Simulation summary

When FeCoPdNi in Pmmm is calculated with DFT-PBEsol, the V/N is 11.8 A^3/atom.

Experimentally, Ni (Fm-3m) has a saturation moment per atom of 0.6 μB (bulk value). When nickel (Ni) is calculated with DFT-r2SCAN, the magnetization M is 0.72 μB/atom.

When W5MoN6 in P-6m2 (+1% biaxial strain in the (0001) plane) is calculated with DFT-PBE, the strain along the (0001) plane normal is -0.675 %.

When cotunnite-type calcium hydride in Pnma is calculated with HSE06@PBE, the calculated bandgap is 4.20 eV.

We ran MACE-MPA-0 (machine-learned potential) on AuCuSnBi in P2/m (under uniaxial strain of -1.6% in the [010] direction) and found that its V/N is 22.8 A^3/atom.

When a 2D sheet of NbWS2Se2 is calculated with DFT-PBEsol (remark: doubtful), the work function Φ is 5.45 eV.

We ran rigid-ion Morse (force field) on rutile stannic oxide in P42/mnm (under uniaxial strain of -0.8% in the [001] direction) and found that its total energy per atom referenced to zero strain is 0.857 meV per atom and its uniaxial stress (+ tensile, − compressive) is -2.861 GPa.

We ran MACE-MPA-0 (machine-learned potential) on CaCd2 in P6/mmm and found that its V/N is 26.8 A^3/atom.

When a sheet of HfTiS2Se2 (+2% biaxial strain in its plane) is calculated with DFT-PBEsol, the total energy per atom referenced to zero strain is 7.058 meV per atom and the average in-plane stress σ2D (+ tensile, − compressive) is 1.618 N/m.

When SnSiO4 in P2 is calculated with DFT-PBEsol, the E_f is -2.13 eV atom⁻¹.

When CdHgSTe in P3m1 (under uniaxial strain of +1% in the [0001] direction) is calculated with Stillinger-Weber (force field), the total energy per atom referenced to zero strain is 0.586 meV per atom and the uniaxial stress (+ tensile, − compressive) is 0.657 GPa.

We ran MACE-MPA-0 (machine-learned potential) on InAuSb2 in P-4m2 and found that its min. optical phonon freq. at Γ (imag. as negative) is 31.56 1/cm.

In the lab, Li3AsO4 (Pmn21) shows a = 6.276 Å (powder X-ray diffraction, on the paper's own axes) and a density of 3.07 g/cm³ (orthorhombic, 288 K). When β-trilithium arsenate is calculated with DFT-PBE, the lattice constant a is 6.335 Å, the cell parameter along the b axis is 5.446 Å, the cell parameter along the c axis is 5.029 Å, the crystal density is 3.058 g/cm^3, the nearest-neighbor distance averaged over all atoms is 1.817 Å and the minimum first-shell distance around Li is 1.955 Å.

We ran DFT-r2SCAN on La2YAl3O9 in P-3m1 and found that its CBM effective mass is 0.53 m_e.

Experimentally, MgNd (Pm-3m) has an ordered moment of 2.56 μB (for Nd, give or take 0.1, at 1.6 K, by neutron diffraction, on a powder). When MgNd in P4/mmm ((001) plane strained biaxially by -2%) is calculated with DFT-PBEsol, the electronic DOS in a window of about ±0.4 eV centered on the Fermi energy is 3.891 states/eV per atom, the maximum local spin moment is 3.292 μB, the total energy per atom referenced to zero strain is 36.55 meV per atom and the mean in-plane stress σ∥ (positive = tensile) is -0.108 GPa.

When ZnSbAsO in P4/nmm (at 12 GPa) is calculated with DFT-r2SCAN, the electronic DOS in a window of about ±0.2 eV centered on the Fermi energy is 0.058 states/eV per atom.